DFT results

At the DFT (PBE) level, HfNbZrTiO8 [I-4] shows a largest single-site spin moment (m_max) of 0.396 Bohr magnetons.
At the r2SCAN meta-GGA level, cubic Laves phase NaAu2 shows a D(E) averaged from about 0.2 eV below to about 0.2 eV above E_F of 0.234 states/eV per atom.
At the DFT (PBEsol) level, PtNiGeSi [P4mm] shows a D(E) averaged from about 0.2 eV below to about 0.2 eV above E_F of 0.271 states/eV per atom and an average electron speed at the Fermi level of 6.037 10⁵ m/s.
According to DFT (PBEsol), MgCdZnO3 [P-3m1] has an average volume per atom of 10.7 Å³ per atom.
According to rVV10, Ni3CuAl4 [R-3m] (+2% biaxial strain in the (0001) plane) (remark: doubtful) has an average of the two in-plane principal stresses (tension taken as positive) of 6.170 GPa.
According to DFT-LDA, InAlO3 [P63/mmc] has a conduction-band effective mass of 0.28 mₑ.
According to SCAN, ordered Sn0.25Ge0.75Te [Cm] (+1.2% biaxial strain in the (001) plane) has a theoretical direct band gap of 0.370 eV.
At the r2SCAN meta-GGA level, auricupride (AuCu3) shows an average volume per atom of 13.0 Å³ per atom. Experimentally, AuCu3 (Pm-3m) has a volume of 13.08 Å³/atom (diffraction).
According to GFN1-xTB (tight binding), Ge3C5 [P-43m] has an empirical-model Hv of 21.51 GPa, a longitudinal wave velocity of the polycrystalline aggregate of 8.526 km/s, a transverse wave speed c_T in a polycrystalline solid of 5.057 km/s and an elastic Debye temperature θ_D of 764.9 K.
According to DFT (PBEsol), sphalerite (ZnS) (+1.5% uniaxial strain along [111], other dimensions held) has an ε_s of 9.2. Measurements on ZnS (sphalerite, F-43m) find a static permittivity of 8.32 (single crystal, clamped (constant strain)).
According to LDA+SOC, CsKS [F-43m] has a conduction-band effective mass of 0.34 mₑ.
At the DFT (PBE) level, VSbO5 [Amm2] shows an average volume per atom of 13.0 Å³ per atom.
At the PET-OMat-S (machine-learned potential) level, TiPt2PdSi4 [Pm] (-4.5% biaxial strain in the (001) plane) shows an average volume per atom of 14.7 Å³ per atom.
According to DFT-LDA, ordered WSe0.25S1.75 [R3m] has an average volume per atom of 17.5 Å³ per atom.
At the DFT (PBE) level, hcp Co [P63/mmc] shows an average volume per atom of 10.9 Å³ per atom. Experiment gives it a volume of 11.08 Å³/atom (diffraction).
According to SevenNet-l3i5 (machine-learned potential), RbNbS3 [Amm2] (remark: without LO-TO splitting) has a highest-frequency Γ mode without LO–TO splitting of 410 cm⁻¹.